Formula	Symmetry	System	Method	Remark	Result	experimental value
(100) CsO2Rb surface	Imm2	4.2 Å thick film	HSE06@PBE	-	calculated E_g^dir 2.418 eV	-
Pt2SSe2Te	P3m1	neutral S-on-Se antisite (site 1 of 2), 24-site supercell, all Δμ = 0 relative to the elemental phases	optB88-vdW	doubtful: it includes the strain energy of another functional's geometry	defect formation enthalpy ΔH_f -0.28 eV	-
fluorite-type barium difluoride	-	-	HSE06@PBE	-	calculated E_gap 8.67 eV	band gap = 10.6 eV (probably a direct gap, at 298 K, by two-photon absorption)
Ge2HfO8Ti	I-4	-	MACE-MPA-0+D3(BJ) (machine-learned potential)	-	bulk elastic modulus 214 GPa	-